LaScPt2Zn (space group I-4m2), -1.5% biaxial strain in the (001) plane by DFT (LDA) => calculated band gap 0.0 eV
PtLaGeN (space group P4/nmm) by DFT-HSE06 => calculated band gap 0.0 eV
H (space group I4/mmm) by HSE06+D3 (remark: doubtful: two programs disagree under rVV10) => lattice constant a 3.172 Å, lattice constant c 4.195 Å, mean distance to the nearest neighbour 0.744 Å, shortest distance from H to its first shell of neighbours 0.744 Å, longest distance from H to its first shell of neighbours 0.744 Å
CoCu₃ (space group Pmmm) by DFT-HSE06 (remark: without LO-TO splitting) => highest zone-center phonon 242 cm⁻¹
wolframite-type magnesium molybdate, at a pressure of 4 GPa by SCAN+rVV10 => volume 10 Å³ per atom; vs experiment: MgMoO4 (C2/m) at ambient pressure: volume 13.23 Å³/atom (293 K, diffraction)
SnCdSiO₅ (space group C2/c), under uniaxial strain of -2.4% in the [001] direction by DFT-r2SCAN (remark: doubtful: two programs disagree under PBEsol) => shortest distance from Cd to its first shell of neighbours 2.143 Å
Ti3Mo2Pt (space group P4/mmm) by DFT-HSE06 (remark: without LO-TO splitting) => highest zone-center phonon 300 cm⁻¹
AlMoTaTi (space group F-43m) by SOGGA => shear modulus (Hill average) 57.18 GPa, Young's modulus (Hill average) 155.6 GPa, elastic constant C11 227.9 GPa, elastic constant C12 165.3 GPa, elastic constant C44 85.52 GPa, Poisson's ratio (Hill average) 0.361